Computed values

Formula, Symmetry, experiment, Method, Remark, Enthalpy of formation [eV per atom]
B2 strontium oxide, -, "SrO (Fm-3m): formation enthalpy = -592 kJ/mol (298 K, Kubaschewski thermochemical tables)", RPA@r2SCAN, -, -2.65
magnesium iodide, "R-3m, no. 166", MgI2 (P-3m1): formation enthalpy = -87.5 kcal/mol (298 K), DFT (LDA), -, -1.57
Ba2NaO3, "Immm, no. 71", -, DFT-r2SCAN, -, -2.07
In2Al5P4As3, "R3m, no. 160", -, DFT (LDA), -, -0.44
Ti2WPd3Ge3, "Amm2, no. 38", -, DFT (LDA), doubtful: it includes the strain energy of another functional's geometry, -0.47
Ti4WC4, "I4/m, no. 87", -, DFT-HSE06, -, -0.84
HfZrSnSe5Te, "Cm, no. 8", -, rVV10, -, -0.88
ordered Cs0.5K1.5S, "P-4m2, no. 115", -, DFT-r2SCAN, -, -1.23
TiMo3B4, Pmm2, -, optB86b-vdW, -, -0.67
Ga3B2As5, "Imm2, no. 44", -, PET-MAD-S 1.6+D3(BJ) (machine-learned potential), -, -0.19
In2Ga4P3Sb3, P3m1, -, DFT-r2SCAN, -, -0.25
HfNb3Ru2N6, "P3m1, no. 156", -, DFT-PBEsol, -, -0.59
Ir2CuAl, "P4/mmm, no. 123", -, LAK, -, -0.45
Hf2MoVN2, "Pm, no. 6", -, DFT (LDA), doubtful: it includes the strain energy of another functional's geometry, -1.20
Zn2HfSnO6, "R3, no. 146", -, rev-vdW-DF2, doubtful: it includes the strain energy of another functional's geometry, -2.22
B2NP, "Pmc21, no. 26", -, DFT (LDA), doubtful: it includes the strain energy of another functional's geometry, -0.54